delta-TiH2 (space group Fm-3m) was studied in DFT-r2SCAN, where its volume per atom equals 7.1 Å^3/atom. In the lab, it shows a volume of 7.25 Å³/atom (diffraction).